Simulation summary

cubic Ca₂AuSb (space group Fm-3m) by LDA -> volume 24.3 Å³/atom
hexagonal AuCoS₂ (space group P6₃/mmc) by r²SCAN -> volume 16.8 Å³/atom
monoclinic AlBiS₂ (space group P2/c) by PBEsol -> volume 21.6 Å³/atom
tetragonal HfRuIrSi₂ (space group I-4m2) by r²SCAN -> volume 15.3 Å³/atom
tetragonal SrZn₂Al₂ (space group P4/mmm) by WC -> volume 20.0 Å³/atom
tetragonal Mg₂Y (space group I4/mmm) by optB88-vdW -> volume 26.3 Å³/atom; vs expt.: Mg2Y (P63/mmc): volume = 25.65 Å³/atom (diffraction)
tetragonal tristrontium aluminate (space group I4/mmm) by MACE-MPA-0 (machine-learned potential) -> volume 13.2 Å³/atom
monoclinic Ga₃SnCN₃ (space group Pm) by r²SCAN -> volume 12.6 Å³/atom
cubic ZrFeRhGa (space group F-43m), at 6 GPa by HSE06 -> volume 14.1 Å³/atom
hexagonal Hf₄SnC₂Se (space group P-6m2) by MACE-MPA-0 (machine-learned potential) -> volume 16.8 Å³/atom
rhombohedral Zn₄SSeTe₂ (space group R3m) by PET-OMat-S (machine-learned potential) -> volume 25.7 Å³/atom
orthorhombic ordered Pd₂Si₀.₅Ge₀.₅ (space group Imma) by HSE06 -> volume 14.9 Å³/atom
hexagonal Sc₃AgZn₃Si₂ (space group P-62m) by BEEF-vdW -> volume 17.4 Å³/atom
tetragonal TiRuCu₂ (space group P4/mmm) by HSE06 -> volume 13.0 Å³/atom
NaLi2As (space group R3m) by PET-OMat-S (machine-learned potential) -> volume 21.3 Å³/atom
tetragonal W₃Fe₅ (space group P4/mmm) by EAM (force field) -> volume 13.0 Å³/atom
tetragonal Cd₃Zn₂SeTe₄ (space group I-4m2) by Stillinger-Weber (force field) -> volume 30.4 Å³/atom
double perovskite MgLa₂GeO₆, at 10 GPa by LDA -> volume 10.8 Å³/atom
tetragonal Sr₃Ca₂Bi₂O₂ (space group P-4m2) by MACE-MPA-0 (machine-learned potential) -> volume 27.7 Å³/atom
orthorhombic Mg₂CdZnTe₄ (space group Amm2) by r2SCAN+D3(BJ) -> volume 32.2 Å³/atom
orthorhombic In₄GaAsP₄ (space group Imm2) by PBEsol -> volume 24.8 Å³/atom
hexagonal ordered Si₀.₅Sn₀.₅ (space group P6₃mc) by PET-MAD-S 1.6+D3(BJ) (machine-learned potential) -> volume 27.0 Å³/atom
trigonal CuAs (space group P-3m1) by PET-OMat-S (machine-learned potential) -> volume 18.0 Å³/atom
monoclinic Lu₃InC₂F₄ (space group Cm) by PET-MAD-S 1.6 (machine-learned potential) -> volume 13.8 Å³/atom
rhombohedral NaLi₂MoF₆ (space group R-3), -1.5% uniaxial strain along [0001] by LC-ωPBE -> volume 12.2 Å³/atom
rhombohedral LaFClI (space group R3m) by SevenNet-l3i5+D3(BJ) (machine-learned potential) -> volume 27.5 Å³/atom
rhombohedral elemental sulfur (space group R-3), at 0.5 GPa by r2SCAN+D3(BJ) -> volume 22.4 Å³/atom; vs expt.: S (R-3) at ambient pressure: volume = 23.56 Å³/atom (183 K, diffraction)
monoclinic Be₂Zn₄S₂Te₃Se (space group C2) by PET-MAD-S 1.6 (machine-learned potential) -> volume 22.4 Å³/atom
monoclinic Rb₂SBr₄I₂ (space group C2/m) by optB88-vdW -> volume 34.7 Å³/atom
cubic ScAgZnAl (space group F-43m), +3% biaxial strain in the (001) plane by r²SCAN -> volume 17.3 Å³/atom
hexagonal ordered Si₀.₅Ge₀.₅ (space group P-6m2) by MACE-MPA-0 (machine-learned potential) -> volume 21.8 Å³/atom
rhombohedral Ca₂AuZn₃ (space group R-3m) by SG4 -> volume 19.4 Å³/atom